First-principles data

At the EAM (force field) level, Mo2Pt6W in #12 (remark: without LO-TO splitting) shows a highest zone-center phonon of 172 cm-1. At the WC level, NbP in I41md (-3% uniaxial strain along [110]) (remark: without LO-TO splitting) shows a highest zone-center phonon of 403 cm-1. Experiment gives unstrained NbP (non-centrosymmetric body-centred tetragonal (NbAs type), I41md) a highest zone-centre phonon of 389.2 cm⁻¹ (single crystal, 300 K, polarized micro-Raman). At the DFT-PBE level, O4SiTi in #65 (uniaxial [100] strain of +2.4%) (remark: without LO-TO splitting) shows a highest zone-center phonon of 816 cm-1. At the DFT-r2SCAN level, L12 FePd3 in Pm-3m (remark: without LO-TO splitting) shows a highest zone-center phonon of 218 cm-1. According to PET-OMAD-S (machine-learned potential), Al2TaZr in #123 (remark: without LO-TO splitting) has a highest zone-center phonon of 307 cm-1. According to DFT-PBEsol, Sc3Al5N8 in Pm (remark: without LO-TO splitting) has a highest zone-center phonon of 758 cm-1. According to rigid-ion Morse (force field), Ge2O5Sr in #2 (remark: doubtful; without LO-TO splitting) has a highest zone-center phonon of 895 cm-1. At the DFT-PBEsol level, AgC2ZnZr in #119 (remark: without LO-TO splitting) shows a highest zone-center phonon of 650 cm-1. At the GFN1-xTB (tight binding) level, Al3As4Ga in #38 ((100)-plane biaxial strain: +2.4%) (remark: without LO-TO splitting) shows a highest zone-center phonon of 330 cm-1. At the DFT-r2SCAN level, Ag2NbO6Ta in #148 (remark: without LO-TO splitting) shows a highest zone-center phonon of 907 cm-1. At the MACE-MPA-0+D3(BJ) (machine-learned potential) level, BiNaO6Ti2 in #99 (remark: doubtful: it relaxed to a cell whose proportions differ from the given one's by over 8%; without LO-TO splitting) shows a highest zone-center phonon of 761 cm-1. According to DFT-PBEsol, hexagonal-diamond Ge in #194 (+3.6% (0001) biaxial strain, out-of-plane dimension fixed) (remark: without LO-TO splitting) has a highest zone-center phonon of 277 cm-1. Experimentally, unstrained Ge (4-layer polytype, P63/mmc) has a highest zone-centre phonon of 299 cm⁻¹ (powder, Raman). At the PET-OMAD-S (machine-learned potential) level, InMo3Se3 in #176 (remark: without LO-TO splitting) shows a highest zone-center phonon of 286 cm-1. According to DFT-PBEsol, C2GeTi3 MAX phase ((0001)-plane biaxial strain: -0.75%) (remark: without LO-TO splitting) has a highest zone-center phonon of 687 cm-1. In the lab, unstrained C2GeTi3 (P63/mmc) shows a highest zone-centre phonon of 664 cm⁻¹ (highest Raman-active mode, A1g, Raman spectroscopy). According to PET-MAD-S 1.6 (machine-learned potential), NaSr2SiBr in P4mm (remark: without LO-TO splitting) has a highest zone-center phonon of 257 cm-1. At the PET-MAD-S 1.6 (machine-learned potential) level, CuAu-I ordered InGaAs2 in P-4m2 (-0.75% biaxial strain in the (001) plane) (remark: without LO-TO splitting) shows a highest zone-center phonon of 241 cm-1. According to EAM (force field), Al2Ni5Pt in #166 (remark: without LO-TO splitting) has a highest zone-center phonon of 321 cm-1. According to DFT-PBEsol, a nanosheet of SeSnTe (ε_biax = +1.2% in plane) (remark: without LO-TO splitting) has a highest zone-center phonon of 213 cm-1. According to DFT-PBE, MgN2Sn in #115 (remark: without LO-TO splitting) has a highest zone-center phonon of 575 cm-1. At the SevenNet-0 (machine-learned potential) level, As3Cd6P in #166 (remark: without LO-TO splitting) shows a highest zone-center phonon of 178 cm-1. At the revPBE+D3(BJ) level, InS in #12 ((001)-plane biaxial strain: -0.5%) (remark: without LO-TO splitting) shows a highest zone-center phonon of 300 cm-1. Experimentally, unstrained InS (Pnnm) has a highest zone-centre phonon of 317.6 cm⁻¹ (single crystal, 300 K, Raman scattering). According to DFT-PBE, cubic BaSnO3 in Pm-3m (remark: without LO-TO splitting) has a highest zone-center phonon of 564 cm-1. As measured, it has a highest zone-centre phonon of 723 cm⁻¹ (cubic perovskite, single crystal, LO3 mode, flux-grown, far-IR spectroscopy). At the DFT-PBEsol level, Cd2Th in #191 (remark: without LO-TO splitting) shows a highest zone-center phonon of 150 cm-1. At the DFT-r2SCAN level, Cu2InO4Sc in #164 (remark: without LO-TO splitting) shows a highest zone-center phonon of 737 cm-1. At the GFN1-xTB (tight binding) level, MoNb2S8W in #25 (remark: doubtful: it relaxed to a cell whose proportions differ from the given one's by over 8%; without LO-TO splitting) shows a highest zone-center phonon of 414 cm-1. According to DFT-r2SCAN, AgAsCa in #189 (remark: without LO-TO splitting) has a highest zone-center phonon of 237 cm-1. According to SevenNet-l3i5 (machine-learned potential), Al4O8SnZn in #12 (remark: without LO-TO splitting) has a highest zone-center phonon of 650 cm-1. According to PBE+D3(BJ), MgS in F-43m (remark: without LO-TO splitting) has a highest zone-center phonon of 343 cm-1. Experiment gives MgS (Fm-3m) a highest zone-centre phonon of 240 cm⁻¹ (infrared spectroscopy). According to PET-MAD-S 1.6+D3(BJ) (machine-learned potential), a sheet of BiSbSe3 (+2.4% biaxial strain in its plane) (remark: without LO-TO splitting) has a highest zone-center phonon of 195 cm-1. At the PET-OMat-S (machine-learned potential) level, AlGaNP in #156 (remark: without LO-TO splitting) shows a highest zone-center phonon of 643 cm-1. At the AM05 level, HgMg3S2Se2 in Cmm2 (remark: without LO-TO splitting) shows a highest zone-center phonon of 327 cm-1. At the DFT-PBEsol level, InN (remark: without LO-TO splitting) shows a highest zone-center phonon of 565 cm-1. Experiment gives InN (F-43m) a highest zone-centre phonon of 457 cm⁻¹ (film, Raman scattering).